Simulation summary

Crystal	Space group	Case	Method	Volume [Å³ per atom]	measured
chalcopyrite cadmium silicon diarsenide	-	-	r2SCAN+rVV10	23.6	-
CaGeN2	R-3m	-	r²SCAN	11.2	-
tetragonal Cd2GeSiP4	#82	-	r²SCAN	21.8	-
cubic K3SbSe3	#198	-	r2SCAN+rVV10	32.7	volume 33.51 Å³/atom (diffraction)
Ca3MgIn2	Cmmm	-	r²SCAN	29.0	-
HgCdAsI	Pmma	-	r2SCAN+rVV10	33.0	-
monoclinic SrZnB2O5	#5	-	HSE06	12.1	-
RhBi2	P-1	-	r2SCAN+rVV10	25.4	RhBi2 (P21/c): volume 24.14 Å³/atom (diffraction)
trigonal lithium titanium niobium oxide (Li7Ti7Nb5O30)	#143	-	r2SCAN+rVV10	10.7	-
orthorhombic YZrNi2 intermetallic	#51	-	r²SCAN	18.1	-
Na2SeO3	P-3	-	r2SCAN+rVV10	13.6	Na2SeO3 (P21/c): volume 14.03 Å³/atom (293 K, diffraction)
monoclinic palladium telluride (Pd5Te7)	#12	-	r²SCAN	24.4	-
tetragonal barium nickel oxide (Ba3NiO5)	#140	-	r²SCAN	17.0	-
hexagonal neptunium silicide (Np3Si5)	#189	-	r²SCAN	20.0	-
monoclinic C6H12O8·H2O	#15	-	r2SCAN+rVV10	7.8	volume 8.22 Å³/atom (100 K, diffraction)
PuNbO4	C2/c	-	HSE06	13.2	-
La3Au9In2	Immm	-	r²SCAN	22.5	-
Rb24BaCd7I40	I-4m2	-	HSEsol	44.2	-
orthorhombic Y2Ir2Ga intermetallic	#71	-	r²SCAN	20.1	-
tetragonal tantalum molybdenum carbide (Ta4MoC4)	#87	-	r²SCAN	11.9	-
tetragonal In2SbSe	#141	-	r²SCAN	26.5	-
YCoO3	Pnma	no spin	r2SCAN+rVV10	10.1	-
trigonal nickel telluride (Ni2Te)	#164	-	r2SCAN+rVV10	17.0	-
orthorhombic SrMg4Ag intermetallic	#63	-	r²SCAN	26.2	-
Hg2ZnS3	Cc	-	r2SCAN+rVV10	23.2	-
cubic V6CoGa intermetallic	#200	-	r²SCAN	12.8	-
orthorhombic lanthanum aluminum telluride (La3AlTe6)	#36	-	r2SCAN+rVV10	35.8	-
Ba7CuRu16O48	Cm	-	r²SCAN	14.9	-
triclinic dicesium tetramolybdate (Cs2Mo4O13)	#2	-	r2SCAN+rVV10	16.5	-
hexagonal Gd3WO6(BO3)	#173	-	r²SCAN	12.2	-
tetragonal DyZrPd6 intermetallic	#123	-	r²SCAN	16.5	-
triclinic Co16MnGe7O32	#1	-	HSE06	10.3	-